formula & space group & case & method & result & measured \\
\hline
1T-VSe$_{2}$ & P-3m1 & - & rVV10 & unit cell dimension a 3.416 Å; unit cell dimension c 6.180 Å; ρ 5.554 g/cm^3; mean nearest-neighbour (NN) spacing 2.520 Å; average nearest-neighbor distance around Se (CN = 3) 2.520 Å & a = 3.35, c = 6.1 Å (1T) \\
Al$_{2}$CaO$_{4}$ & P2$_{1}$/m & - & r²SCAN & unit cell dimension a 5.559 Å; cell length b 3.762 Å; unit cell dimension c 7.052 Å & a = 5.556, b = 3.763, c = 7.056 Å (on the paper's own axes) \\
Mg8YZn4 & C2/m & - & r²SCAN & unit cell dimension a 11.12 Å; cell length b 9.725 Å; unit cell dimension c 5.431 Å & - \\
MoSi2-type PdTi$_{2}$ & - & vanadium incorporated on the Ti sublattice, 5.56% V doping & r²SCAN & unit cell dimension a 3.094 Å; unit cell dimension c 9.917 Å; doped-site bond distance d$_{avg}$, averaged over the 14 nearest neighbours 2.909 Å; change in average atomic volume -0.691 % & - \\
Pd$_{9}$Ti$_{2}$Y & P4/mmm & - & r²SCAN & unit cell dimension a 3.962 Å; unit cell dimension c 11.87 Å & - \\
Sr3NiPbO6 & R-3c & S substituting for O, 1 in 24 & HSE06 & unit cell dimension a 9.803 Å; unit cell dimension c 11.43 Å; doped-site bond distance d$_{avg}$, averaged over the 2 nearest neighbours 2.413 Å; change in average atomic volume 2.915 % & - \\
Th3As4 & I-43d & Bi substituting for As, 12.5% Bi & HSE06 & unit cell dimension a 8.950 Å; doped-site bond distance d$_{avg}$, averaged over the 9 nearest neighbours 3.243 Å; change in average atomic volume 3.295 % & - \\
Co$_{2}$Hf$_{5}$Sb & Fmmm & - & r²SCAN & unit cell dimension a 9.906 Å; cell length b 9.907 Å; unit cell dimension c 12.65 Å & - \\
Pt$_{2}$Ge & P31m & - & PBEsol & unit cell dimension a 6.759 Å; unit cell dimension c 3.460 Å & - \\
ZnCu$_{2}$Au & Pmmm & Ag incorporated on the Cu sublattice, 1 out of 16 & r²SCAN & unit cell dimension a 2.767 Å; cell length b 3.629 Å; unit cell dimension c 5.485 Å; doped-site bond distance d$_{avg}$, averaged over the 12 nearest neighbours 2.750 Å; change in average atomic volume 1.508 % & - \\
AuKTe & P6$_{3}$/mmc & Cl incorporated on the Te sublattice, 1 out of 8 & r²SCAN & unit cell dimension a 4.787 Å; unit cell dimension c 9.516 Å; doped-site bond distance d$_{avg}$, averaged over the 3 nearest neighbours 3.202 Å; change in average atomic volume 0.228 % & - \\
InGaNSb & Pmn21 & - & r²SCAN & unit cell dimension a 3.878 Å; cell length b 6.824 Å; unit cell dimension c 6.413 Å; ρ 6.269 g/cm^3; mean nearest-neighbour (NN) spacing 2.178 Å; minimum nearest-neighbour distance 1.934 Å & - \\
Al$_{2}$Zr$_{8}$C$_{3}$N$_{3}$ & P-3m1 & - & r²SCAN & unit cell dimension a 3.299 Å; unit cell dimension c 25.03 Å & - \\
monoclinic Bi$_{2}$O$_{3}$ & - & - & PBEsol & unit cell dimension a 5.856 Å; cell length b 8.080 Å; unit cell dimension c 7.411 Å; ρ 9.540 g/cm^3; mean nearest-neighbour (NN) spacing 2.174 Å; lattice parameter β (conventional cell) 112.3 degrees & a = 5.849, b = 8.166, c = 7.51 Å (monoclinic alpha, P21/c setting, on the paper's own axes), density = 9.2 g/cm³ (α, directly measured density) \\
1T-PtTe$_{2}$ & - & Ag incorporated on the Pt sublattice, 1 out of 9 & r²SCAN & unit cell dimension a 4.068 Å; unit cell dimension c 5.468 Å; doped-site bond distance d$_{avg}$, averaged over the 6 nearest neighbours 2.847 Å; change in average atomic volume -0.090 % & - \\
cubic perovskite SnSrO$_{3}$ & - & - & HSE06 & unit cell dimension a 4.060 Å; ρ 6.312 g/cm^3; mean nearest-neighbour (NN) spacing 2.198 Å; average nearest-neighbor distance around Sn (CN = 6) 2.030 Å & SnSrO3 (perovskite, Pnma): density = 6.434 g/cm³ (from unit-cell volume) \\
Sn$_{3}$AuSb$_{2}$ & I4/mmm & Ge incorporated on the Sn sublattice (next to 4 Au and 2 Sb), 1 out of 15 & r²SCAN & unit cell dimension a 4.225 Å; unit cell dimension c 17.92 Å; doped-site bond distance d$_{avg}$, averaged over the 6 nearest neighbours 2.914 Å; change in average atomic volume -0.756 % & - \\
CoRh$_{4}$ & I4/m & - & PBEsol & unit cell dimension a 5.897 Å; unit cell dimension c 3.728 Å & - \\
MoNbZr$_{6}$C$_{8}$ & C2/m & S incorporated on the C sublattice (site 2 of 4), 1 out of 24 & r²SCAN & unit cell dimension a 5.710 Å; cell length b 3.297 Å; doped-site bond distance d$_{avg}$, averaged over the 6 nearest neighbours 2.519 Å & - \\
CuCaAsF & P4/nmm & - & r²SCAN & unit cell dimension a 3.793 Å; unit cell dimension c 9.083 Å; ρ 5.020 g/cm^3; mean nearest-neighbour (NN) spacing 2.383 Å; average nearest-neighbor distance around Ca (CN = 4) 2.318 Å & - \\
VAg$_{2}$AsO$_{6}$ & P-1 & K incorporated on the Ag sublattice (3-fold site), 1 out of 8 & PBEsol & unit cell dimension a 6.404 Å; cell length b 6.413 Å; unit cell dimension c 7.196 Å; doped-site bond distance d$_{avg}$, averaged over the 2 nearest neighbours 2.510 Å; change in average atomic volume 1.589 % & - \\
Hf$_{3}$Ge$_{2}$ & P4/mbm & Ni incorporated on the Hf sublattice (4-fold site), 1 out of 18 & r²SCAN & unit cell dimension a 7.048 Å; unit cell dimension c 3.717 Å; doped-site bond distance d$_{avg}$, averaged over the 4 nearest neighbours 2.718 Å; change in average atomic volume -1.540 % & - \\
beta-TaBiO$_{4}$ & - & Zn incorporated on the Ta sublattice (site 1 of 2), 1 out of 4 & HSE06 & unit cell dimension a 5.334 Å; cell length b 7.838 Å; unit cell dimension c 7.597 Å; doped-site bond distance d$_{avg}$, averaged over the 6 nearest neighbours 2.154 Å; change in average atomic volume -4.372 % & - \\
GeS$_{2}$ & Fdd2 & - & r²SCAN & unit cell dimension a 11.20 Å; cell length b 22.71 Å; unit cell dimension c 7.916 Å & a = 11.66, b = 22.34, c = 6.86 Å (diffraction, on the paper's own axes) \\
PbFCl-type CaHCl & P4/nmm & Br substituting for Cl, 1 in 16 & HSE06 & unit cell dimension a 3.789 Å; unit cell dimension c 7.219 Å; doped-site bond distance d$_{avg}$, averaged over the 9 nearest neighbours 3.115 Å; change in average atomic volume 1.734 % & - \\
ordered Rb$_{1.5}$Na$_{0.5}$BeF$_{4}$ & P-3m1 & - & r²SCAN & unit cell dimension a 5.722 Å; unit cell dimension c 7.452 Å & a = 5.805, c = 7.556 Å (diffraction) \\
YNi4As2 & P42/mnm & - & r²SCAN & unit cell dimension a 7.213 Å; unit cell dimension c 3.732 Å; ρ 8.098 g/cm^3; mean nearest-neighbour (NN) spacing 2.449 Å; minimum nearest-neighbour distance 2.379 Å & - \\
lautite (CuAsS) & - & Cl incorporated on the S sublattice, 1 out of 8 & r²SCAN & unit cell dimension a 11.50 Å; cell length b 3.741 Å; unit cell dimension c 5.472 Å; doped-site bond distance d$_{avg}$, averaged over the 4 nearest neighbours 2.545 Å; change in average atomic volume 1.798 % & - \\
FeNi5P & P4/mmm & Mn substituting for Fe, 1 in 4 & r²SCAN & unit cell dimension a 3.565 Å; unit cell dimension c 6.193 Å; doped-site bond distance d$_{avg}$, averaged over the 12 nearest neighbours 2.538 Å; change in average atomic volume 0.373 % & - \\
GeSiC & P1 & As incorporated on the Ge sublattice (site 3 of 4), 1 out of 8 & r²SCAN & unit cell dimension a 3.288 Å; cell length b 6.025 Å; unit cell dimension c 9.342 Å; doped-site bond distance d$_{avg}$, averaged over the 4 nearest neighbours 2.310 Å; change in average atomic volume 1.952 % & - \\
Sn$_{5}$InAu$_{4}$ & C2/m & Ag incorporated on the Au sublattice (next to 2 In and 4 Sn), 1 out of 20 & PBEsol & unit cell dimension a 8.507 Å; cell length b 15.64 Å; unit cell dimension c 4.347 Å; change in average atomic volume -0.064 % & - \\
Co5Pt2 & C2/m & - & r²SCAN & unit cell dimension a 8.203 Å; cell length b 3.659 Å; unit cell dimension c 5.803 Å; ρ 13.21 g/cm^3; mean nearest-neighbour (NN) spacing 2.549 Å; lattice parameter β (conventional cell) 98.62 degrees & - \\